When rhombohedral As2 Ba1 Pb2 (R-3m, no. 166) is calculated with rev-vdW-DF2, the volume is 32.1 Å³ per atom.
When tetragonal Ga1 Hf2 Sb3 (P-4m2, no. 115) is calculated with PBEsol, the volume is 21.5 Å³ per atom.
We ran r²SCAN+rVV10 on rhombohedral B1 F3 O3 Sn3 (R3, no. 146) and found that its volume is 15.6 Å³ per atom.
We ran r²SCAN+U on hexagonal O2 W1 (P63/mmc, no. 194) and found that its volume is 12.0 Å³ per atom. In the lab, O2 W1 (P21/c) shows a volume of 11.09 Å³/atom (diffraction).